First-principles data

Compound & Space group & Case & Theory & Remark & Result & lab value \\
\hline
tetragonal SrMgF$_{4}$ (strontium magnesium tetrafluoride) & I4$_{1}$/a & - & DFT (r2SCAN) & - & cell volume per atom 14.1 Å³ per atom & SrMgF4 (P21): volume 13.31 Å³/atom (298 K, diffraction) \\
monoclinic Cu$_{2}$CdSiSe$_{2}$Te$_{2}$ & C2 & - & DFT-PBEsol & - & electron effective mass m* 0.06 m0 & - \\
tetragonal PdNiGe & P4/nmm & - & hybrid DFT (HSE06) & - & cell volume per atom 13.4 Å³ per atom & - \\
VMo3Cu4Al4 & I4mm & - & hybrid DFT (HSE06) & - & cell volume per atom 14.0 Å³ per atom & - \\
rhombohedral AgPdSn & R$\bar{3}$m & - & DFT-PBEsol & - & lowest ω$_{opt}$(Γ) (< 0 if imaginary) 52.75 1/cm; ρ$_{ph}$(300 K) in the ab plane 10.34 uOhm cm; phonon resistivity ρ$_{ph}$ parallel to c at T = 300 K 25.44 uOhm cm; electron-phonon coupling strength λ 0.409; electron MFP at 300 K 9.574 nm & - \\
monoclinic BaCaFe & P2$_{1}$/m & - & PET-OMat-S (machine-learned potential) & - & arithmetic mean of the Voigt and Reuss shear moduli 9.07 GPa; Hill Young's modulus E$_{H}$ 22.04 GPa; isotropic Poisson ratio (VRH) 0.215; polycrystalline longitudinal elastic wave velocity v$_{l}$ 2.658 km/s; speed of sound (shear waves, polycrystal) 1.601 km/s; Debye characteristic temperature from elastic data 158.9 K & - \\
rutile germanium(IV) oxide & - & (110) biaxial strain, ε = -1.5% & DFT-PBEsol & - & strain energy E$_{s}$ 8.972 meV per atom; average in-plane normal stress (+ tensile, − compressive) -10.50 GPa & - \\
triclinic ordered Si$_{0.5}$Ge$_{0.5}$O$_{2}$ & P1 & (100) biaxial strain, ε = +0.5% & DFT (r2SCAN) & - & longest center-to-vertex distance in the Ge coordination polyhedron 1.745 Å; strain along the (100) plane normal -0.100 % & - \\
orthorhombic ordered Sn$_{0.1}$Ge$_{0.3}$Si$_{0.6}$ & Imm2 & - & PET-MAD-S 1.6 (machine-learned potential) & - & cell volume per atom 22.2 Å³ per atom & - \\
orthorhombic Ti$_{3}$Os & Immm & - & MACE-MPA-0 (machine-learned potential) & - & lowest ω$_{opt}$(Γ) (< 0 if imaginary) 142.8 1/cm & - \\
hexagonal AgCuGa$_{2}$O$_{4}$ & P$\bar{6}$m2 & under 1.5 GPa & r2SCAN+D3(BJ) & - & cell volume per atom 11.4 Å³ per atom & - \\
monoclinic Mg$_{2}$Ge$_{2}$PAs$_{3}$ & C2 & - & DFT-PBEsol & doubtful & static relative permittivity 13.8 & - \\
rhombohedral BaAg$_{2}$Sn & R$\bar{3}$m & - & hybrid DFT (HSE06) & - & cell volume per atom 29.0 Å³ per atom & - \\
trigonal Zr$_{2}$Sn$_{3}$S$_{10}$ & P$\bar{3}$m1 & - & HSE06+D3(BJ) & - & incompressibility 44 GPa & - \\
tetragonal RbKMg$_{2}$Sb$_{2}$ & P4mm & - & hybrid DFT (HSE06) & - & calculated E$_{g}$^dir 1.787 eV & - \\
hexagonal LiSrP & P6$_{3}$/mmc & at the lattice parameters of LiSrAs & DFT-PBEsol & - & median optical transition energy 3.336 eV & - \\
orthorhombic WTi$_{3}$N$_{4}$ & Cmm2 & - & hybrid DFT (HSE06) & - & ΔH$_{f}$ -1.32 eV/atom & - \\
rhombohedral AuAgCl$_{6}$ & R$\bar{3}$ & (0001) biaxial strain, ε = -1% & DFT-PBEsol & - & strain energy E$_{s}$ 0.366 meV per atom; average in-plane normal stress (+ tensile, − compressive) -0.150 GPa & - \\
Ca3PbGa4O10 & P1 & - & DFT-PBEsol & - & harmonic average of the effective mass of holes over crystal directions 1.416 m0; arithmetic mean of the Voigt and Reuss shear moduli 57.90 GPa; Hill Young's modulus E$_{H}$ 151.9 GPa; maximum phonon frequency at Γ (simulation cell) 705.9 1/cm; E$_{mix}$ (ref. Ca$_{2}$Ga$_{2}$O$_{5}$ and Pb$_{2}$Ga$_{2}$O$_{5}$, both Ima2) 3.737 meV per atom; isotropic Poisson ratio (VRH) 0.312 & - \\
rhombohedral Ca$_{2}$Pd$_{3}$In & R$\bar{3}$m & - & DFT-PBEsol & - & C33 173.3 GPa; C44 27.45 GPa; isotropic Poisson ratio (VRH) 0.322; polycrystalline longitudinal elastic wave velocity v$_{l}$ 4.436 km/s; speed of sound (shear waves, polycrystal) 2.274 km/s; Debye characteristic temperature from elastic data 280.6 K & - \\
orthorhombic K$_{2}$Li$_{2}$TeSe & Pmc2$_{1}$ & - & DFT-PBEsol & - & polycrystalline longitudinal elastic wave velocity v$_{l}$ 3.661 km/s; speed of sound (shear waves, polycrystal) 2.163 km/s; Debye characteristic temperature from elastic data 241.8 K & - \\
orthorhombic InAl$_{2}$N$_{3}$ & Imm2 & (010) biaxial strain, ε$_{∥}$ = +1%, ε$_{⊥}$ = 0 & HSE06+BSE & - & BSE refractive index at 589 nm 2.435 & - \\
tetragonal PbZn$_{2}$HgS$_{4}$ & I$\bar{4}$2m & - & DFT (r2SCAN) & - & average ε$_{∞}$ 6.758; polarization-averaged long-wavelength refractive index 2.600 & - \\
monoclinic Ca$_{2}$HfTaSb$_{4}$ & P2/m & - & HSEsol & - & cell volume per atom 26.1 Å³ per atom & - \\